formula, symmetry, case, lab value, theory, remark, result
NbRh, P4/mmm, "V substituting for Nb, 1 in 16", -, PET-OMat-S (machine-learned potential), -, energy of substitution 0.13 eV
OsGe, P213, -, -, DFT (r2SCAN), -, formation energy 0.10 eV atom⁻¹
Ca6GaAl, -, "(100) film, about 13 Å thick ({110} on the underlying tetragonal axes), with Cd for the outermost Al", -, DFT-PBEsol, -, mean NN distance 3.284 Å; thickness between the outermost atoms 10.61 Å; shortest interatomic distance between a substituted site and the remainder of the film 3.170 Å
tantalum disulphide (TaS2), "R-3m, No. 166", "substitutional sodium impurity at the tantalum site, 1 in 8", -, r²SCAN+D3(BJ), -, electronic density of states near the Fermi level (within about 0.4 eV) 0.363 states/eV per atom
MoNiPdPt, "P4mm, No. 99", -, -, EAM (force field), doubtful: it relaxed to a cell whose proportions differ from the given one's by over 8%; without LO-TO splitting, top zone-centre optical mode 246 cm-1
Cd2SPo, I-42d, "(110) surface, 6.7 Å film", -, hybrid DFT (HSE06), -, calculated energy band gap 1.97 eV
monoclinic ZrO2, P21/c, "Si substituting for O (3-fold site), 1 in 16", undoped ZrO2 (P21/c): band gap = 5.5 eV, hybrid DFT (HSE06), -, calculated largest spacing between adjacent energy levels near the Fermi level 2.397 eV; calculated E_gap (HOMO-LUMO) 1.782 eV
Ca2SrTe3(010) surface, "Immm, No. 71", 12.8 Å film, -, r²SCAN+D3(BJ)-ATM, -, valence band maximum below the vacuum level 4.82 eV
Ca2LaN2, "R-3m, No. 166", "neutral missing lanthanum atom, 35-atom cell, from the pure elements", -, r²SCAN+D3(BJ), doubtful, energy of formation 5.15 eV
AgLa2Si3, "Fmmm, No. 69", "substitutional barium impurity at the lanthanum site (next to 4 Ag and 8 Si), 1 in 8", -, DFT-PBEsol, -, electronic density of states near the Fermi level (within about 0.4 eV) 0.446 states/eV per atom
Sb2Sc2YZr, "I4mm, No. 107", -, -, DFT (LDA), -, calculated energy band gap 0.00 eV
InN7Sc4Y2, "C2/m, No. 12", -, -, DFT (r2SCAN), -, cell parameter a 14.31 Å; cell parameter along the b axis 3.291 Å; lattice parameter c 8.016 Å
In2PSb(010) surface, "Cm, No. 8", 4.4 Å film, -, HISS+SOC, -, calculated energy band gap 2.22 eV
rock-salt zirconium(III) nitride, "Fm-3m, No. 225", "neutral missing nitrogen atom, 32-atom cell", -, DFT (LDA), -, electronic density of states near the Fermi level (within about 0.4 eV) 0.355 states/eV per atom
Sr4Mg5La, P4/mmm, -, -, DFT-PBEsol, -, formation energy -0.06 eV atom⁻¹
nickel monosilicide (NiSi), -, "(001) film, about 8 Å thick, with Pt for the outermost Ni", -, DFT (LDA), -, E_vac − E_F 4.90 eV
BaTiV2O8, C2/m, -, -, DFT (LDA), doubtful: it includes the strain energy of another functional's geometry, formation energy -3.07 eV atom⁻¹
GeI2, P-3m1, "sheet, 4 layers", -, HSE12s, -, calculated energy band gap 2.61 eV
ScNi2Ag, P4/mmm, -, -, SevenNet-l3i5 (machine-learned potential), -, modulus of rigidity (Hill average) 45.83 GPa; E_Hill 123.1 GPa; stiffness matrix element C11 173.4 GPa; stiffness matrix element C12 103.3 GPa; stiffness matrix element C13 111.4 GPa; stiffness matrix element C33 180.7 GPa
trititanium aluminide (Ti3Al), "I4/mmm, No. 139", "(100) face, 5.9 Å film", -, HSE12s, -, electronic density of states near the Fermi level (within about 0.2 eV) 0.758 states/eV per atom
Hf4S10Zr, "C2/m, No. 12", "sheet, 1 layer", -, PET-MAD-S 1.6+D3(BJ) (machine-learned potential), -, cleavage energy 0.34 J/m²
rhombohedral nickel subselenide(10-10) surface, "R32, No. 155", 10.3 Å film, -, MACE-MPA-0 (machine-learned potential), -, E_surf 0.83 J/m²
IrMnRhTa, "I-4m2, No. 119", "neutral rhodium-on-iridium antisite defect, 32-atom cell", -, GAM, -, electronic density of states near the Fermi level (within about 0.4 eV) 0.781 states/eV per atom; net μ_spin per cell 0.001 Bohr magnetons; maximum site-projected spin moment 3.504 Bohr magnetons
nickel monoselenide (NiSe), "R-3m, No. 166", "substitutional antimony impurity at the nickel site, 1 in 14", -, DFT (LDA), doubtful: it includes the strain energy of another functional's geometry, energy of substitution 1.04 eV
NaSnBr3, -, "Cl substituting for Br (next to 3 Na and 3 Sn) in a sheet, 1 in 12", -, DFT-PBEsol, -, valence band maximum below the vacuum level 6.28 eV
KCl2, C2/m, "(001) surface, 8.8 Å film", -, DFT (LDA), doubtful: it includes the strain energy of another functional's geometry, E_surf 0.29 J/m²
Ti4IrRh, P4/mmm, "(101) surface, 11.6 Å film", -, DFT-PBEsol, -, electronic density of states near the Fermi level (within about 0.2 eV) 0.797 states/eV per atom
Ba2Cu3PdSb4, "P-4m2, No. 115", "neutral missing antimony atom (site 1 of 3), 30-atom cell, from the pure elements", -, DFT-PBEsol, doubtful, energy of formation 1.14 eV
6H-barium ruthenium trioxide, -, -, -, r²SCAN+D3(BJ)-ATM, -, formation energy -2.04 eV atom⁻¹
HfP2Sc(110) surface, "I41/amd, No. 141", 7.4 Å film, -, hybrid DFT (HSE06), -, electronic density of states near the Fermi level (within about 0.2 eV) 0.381 states/eV per atom
CaFeO6Te, "P312, No. 149", "neutral calcium interstitial, 27-atom cell", -, HLE17, -, net μ_spin per cell 4 Bohr magnetons; maximum site-projected spin moment 1.483 Bohr magnetons
Nb3P4Ta, "Cm, No. 8", "neutral tantalum-on-niobium antisite defect (site 2 of 3), 24-atom cell", -, DFT-PBEsol, -, calculated E_gap (HOMO-LUMO) 0.000 eV